BaHg2Sn2 in C2/m, (100) surface / r2SCAN meta-GGA / work function Φ: 3.06 eV
palladium silver antimonide (Pd6Ag3Sb) in P2_1/m, no. 11 / r2SCAN meta-GGA / formation enthalpy: -0.20 eV/atom
tin tungsten oxide (Sn3WO6) in C2/c, no. 15 / TASK / calculated TASK lowest direct band gap minus fundamental band gap: 0.00 eV
MnFeGe in P-3m1 / r2SCAN meta-GGA / calculated band gap E_g: 0.00 eV
lanthanum titanium oxide (La4Ti3O12) in R-3, no. 148 / HSE06 hybrid DFT / lattice thermal conductivity κ_a at 300 K (Boltzmann transport, HSE06 hybrid functional): 2.67 W m⁻¹ K⁻¹ / lattice thermal conductivity along the b axis at 300 K from the Boltzmann transport equation with HSE06: 2.67 W m⁻¹ K⁻¹ / lattice thermal conductivity along the c axis at 300 K (BTE, HSE06): 2.40 W m⁻¹ K⁻¹ / phonon mean free path at which the normalized cumulative κ_L reaches 0.5 (BTE with HSE06, T = 300 K): 19.6 nm / average isotopically pure lattice thermal conductivity at 300 K (BTE, HSE06): 2.58 W m⁻¹ K⁻¹ / proportion of heat-carrying phonon scattering due to 4-phonon interactions at 300 K (Peierls-Boltzmann equation, HSE06 hybrid functional): 12.7 %
magnesium cadmium telluride (MgCdTe2) in P-4m2, no. 115 / DD-r²SCANH with spin-orbit coupling / DD-r2SCANH minimum direct gap minus fundamental gap: 0.00 eV
BeSiP2 in I-42d / a model fitted to full electron-phonon transport (PBEsol, on bands fitted to HSE06's) / maximum n-type power factor (direction-averaged, from a model fitted to full matrix elements): 58 μW/(cm K²)
BaPb(BO3)2 in R-3, no. 148 / r2SCAN meta-GGA / magnetic moment per atom: 0.00 μB/atom
bismuth tellurium bromide (BiTeBr) in Pmmn, no. 59, (012) surface plane / r²SCAN+rVV10 / surface energy: 0.19 J/m²
beta-lutetium disilicate / r²SCANh (remark: without LO-TO splitting) / highest Γ-point phonon frequency: 1117 cm⁻¹
Zn2GeO4 in Imma / r²SCAN+U / compression modulus: 181 GPa [experimental value: Zn2GeO4 (R-3): bulk modulus = 117.8 GPa (powder, 295 K, synchrotron X-ray diffraction in a diamond anvil cell)]
bismuth magnesium telluride (Bi4MgTe7) in P-3m1, no. 164 / an independent-particle absorption spectrum (r²SCAN, shifted to HSE06's gap) / calculated absorption onset offset E_onset − E_g: 0.18 eV